Computed values

| crystal | space group | system | theory | remark | result | experimental value |
|---|---|---|---|---|---|---|
| tetragonal BeMg$_{7}$Ag$_{16}$Ge$_{8}$O$_{32}$ | I$\bar{4}$ | no spin | r2SCAN | - | ΔE$_{f}$ -1.48 eV atom⁻¹ | - |
| trigonal Zr$_{6}$O | P$\bar{3}$1m | - | RPBE | - | adsorption energy of atomic hydrogen at the GGA-RPBE level -0.992 eV | - |
| monoclinic Zn$_{2}$Cd$_{2}$TeSe$_{3}$ | C2 | - | HSEsol | - | net magnetization 0.00 μB/atom | - |
| tetragonal Hf$_{4}$ScN$_{4}$ | I4/m | - | r2SCAN, for its lowest face | - | surface energy 1.65 J m⁻²; work function 2.54 eV | - |
| Ta4C2N | R-3m | - | PBEsol | - | volumetric mass density 15.02 g/cm^3; energy above the lowest-energy combination of other phases 63 meV/atom; DOS at E$_{F}$ 0.30 per eV per atom | - |
| tetragonal LaVO$_{4}$ (lanthanum vanadate) | I4$_{1}$/a | - | r2SCAN, harmonic | - | r2SCAN wavenumber of the lowest Γ-point optical phonon (negative when imaginary) 106 1/cm; highest zone-centre mode frequency from r²SCAN, neglecting LO–TO splitting 851 1/cm; lowest cell-doubling phonon frequency (r2SCAN, negative if imaginary) 69 1/cm; softest unstable phonon frequency calculated with the r2SCAN functional (negative, or 0 if there is none) 0 1/cm; phonon cutoff frequency from r2SCAN 913 1/cm; avg. phonon freq. (DFT, r2SCAN) 365 1/cm | LaVO4 (P21/c): highest zone-centre phonon 882 cm⁻¹ (single crystal, polarized Raman) |
| orthorhombic SrLiAs (013) surface | Pnma | - | r2SCAN | - | specific surface energy 0.76 J m⁻² | - |
| RuSi2 | Cmce | - | a fit to the RPA's screening (on r2SCAN's bands) | - | range-separation parameter 1.44 Å⁻¹ | - |
| tetragonal ordered BeTe$_{0.75}$Se$_{0.25}$ | P$\bar{4}$m2 | point defect Sn$_\text{Se}$ | the study of a defect (r2SCAN, against HSE06's band edges) | - | E$_{f}$(defect) at E$_{F}$ = (E$_{V}$ + E$_{C}$)/2 for the most favorable chemical potentials 2.21 eV | - |
| rhombohedral lanthanum oxyfluoride | - | - | r2SCAN+rVV10 | - | calculated band-gap energy 4.63 eV | - |
| black phosphorus | - | - | HSE06 | - | calculated minimum direct energy gap 0.40 eV | band gap 0.33 eV (black phosphorus (orthorhombic), 4.4 K, scanning tunneling spectroscopy) |
| ZrMoN | P4/nmm | - | PBEsol | - | atomic volume 13.2 Å³/atom | - |
| Ca3GeBr2 | Immm | - | an optimally tuned hybrid with spin-orbit coupling | - | calculated band-gap energy 1.02 eV | - |
| trigonal BaSb$_{2}$O$_{6}$ (barium antimonate) | P$\bar{3}$1m | - | HSE06 | - | calculated minimum direct energy gap 4.94 eV; calculated SOC-corrected band gap 4.83 eV | - |
| Ni3ZnB2 | C2/m | (001) surface | r2SCAN | on (001), S next to Zn, H to Ni | activation barrier E$_{a}$ for H$_{2}$S(ads) dissociation calculated with the r2SCAN functional 0.23 eV; DFT-r2SCAN energy of side-by-side H$_{2}$S dissociation products -2.00 eV; DFT-r2SCAN transition-state energy for bond cleavage in H$_{2}$S -0.257 eV | - |
| TiSe2 | R-3m | no spin | r2SCAN+rVV10 | - | volumetric mass density 5.01 g/cm^3; cohesion energy 4.73 eV atom⁻¹; DOS at E$_{F}$ 0.182 per eV per atom | TiSe2 (P-3m1): cohesive energy 4.49 eV per atom (heats of formation); TiSe2 (hexagonal, P-3m1): density 5.26 g/cm³ |
| tetragonal Os$_{2}$CaP$_{2}$ | I4/mmm | - | r2SCAN+rVV10 | - | ΔE$_{f}$ -0.73 eV atom⁻¹ | - |
| monoclinic TaTiHoO$_{6}$ | P2$_{1}$/c | - | r2SCAN | - | K$_{0}$ 175 GPa | - |
| monoclinic ordered Ga$_{0.25}$Al$_{0.75}$N | Pm | - | r2SCAN+rVV10 | - | K$_{0}$ 210 GPa | - |
| tetragonal BeMgTe$_{2}$ | I$\bar{4}$2d | - | PBE0 | - | calculated minimum direct energy gap 3.50 eV; volumetric mass density 4.36 g/cm^3; energy above the lowest-energy combination of other phases 40 meV/atom | - |
| tetragonal GaZr$_{2}$Y (111) surface | P4/mmm | - | r2SCAN+rVV10 | - | specific surface energy 1.56 J m⁻² | - |
| rhombohedral Ti$_{3}$La$_{4}$O$_{12}$ | R$\bar{3}$ | - | r2SCAN | - | K$_{0}$ 165 GPa | - |
| defect chalcopyrite cadmium thioaluminate | I$\bar{4}$ | - | r2SCAN | - | electronic part of the relative permittivity at the r²SCAN level 4.65 | - |
| hexagonal In$_{3}$Sr (10$\bar{1}$0) surface | P6$_{3}$/mmc | - | r2SCAN | - | WF 3.06 eV | - |
| orthorhombic InNiMg | Fddd | - | PBEsol | - | ΔE$_{f}$ -0.23 eV atom⁻¹ | - |
| trigonal Ga$_{2}$Mg$_{2}$SeS$_{4}$ | P$\bar{3}$m1 | - | r2SCAN+rVV10 | - | net magnetization 0.00 μB/atom | - |
| hexagonal Pt$_{3}$Pd$_{3}$Mo (0001) surface | P6$_{3}$/m | - | r2SCAN | on (0001), S next to Mo, H to Pt, at a higher saddle than the lowest, with the bond at 1.60 Å | DFT-r2SCAN transition-state energy for bond cleavage in H$_{2}$S -0.906 eV | - |
| cubic Zn$_{3}$Nb$_{3}$C | Fd$\bar{3}$m | - | r2SCAN | - | minimum site-exchange energy of two unlike atoms 3.63 eV | - |
| HP3-silicon disulfide (110) surface | - | - | r2SCAN+rVV10 | about 0.6 eV less on a face of like energy | EA (semi-local DFT) 4.21 eV; semi-local DFT ionization potential (IP) 7.53 eV | - |
| Ni6PtSb | Fm-3m | - | PBEsol | - | net magnetization 0.00 μB/atom | - |
| TiSi2-type titanium digermanide | - | - | LDA | - | net magnetization 0.00 μB/atom | - |
| monoclinic BeBaSiO$_{4}$ | Cm | - | r2SCAN | - | net magnetization 0.00 μB/atom | - |